DFT results

r²SCAN+D4 gives Ga₂AlTe₃ in C2/m, #12 a bulk modulus of 21 GPa. r2SCAN predicts that LiCuAl₂Se₄ in I4̄, #82 has a ΔE_f of -1.01 eV atom⁻¹. r²SCANh gives melilite-type Er₂Be₂SiO₇ an atomic volume of 10.2 Å3/atom. r2SCAN gives scheelite-type CaZnF₄ an atomic volume of 12.7 Å3/atom. When it is measured, the volume is 13.00 Å³/atom (diffraction). AMSET without the carriers' screening of phonons (r²SCAN's bands fitted to HSE06's, with spin-orbit coupling) gives wurtzite-stannite copper cadmium germanium sulfide an AMSET-calculated electron mobility μ_e at 600 K of 136 cm2/V·s, a (S²σ)_max (n-type, T = 600 K, AMSET) of 6.0 μW/(cm K²), a Seebeck coefficient calculated with AMSET at 600 K and an electron concentration of 10¹⁹ cm⁻³ of -191 μV K⁻¹, a peak n-type ZT at 600 K with an assumed lattice thermal conductivity of 0.29, an electron drift mobility along the second-best axis at T = 600 K from AMSET of 138 cm2/V·s and an inverse electron lifetime due to polar phonons in the impurity-free crystal at 600 K of 55.8 per ps. r2SCAN gives pentavanadium octasulfide in C2/m, #12 a total magnetic moment per atom of 0.00 μB/atom. HSE06 gives CdSiAsP in I2₁2₁2₁, #24 (wavelength: 1550) a real part of the complex refractive index at 1550 nm from HSE06 bands of 3.06 and a birefringence at 1550 nm from the HSE06 band structure of 0.032. PBEsol predicts that Ti₂GaN MAX phase has a ΔE_f of -1.34 eV atom⁻¹.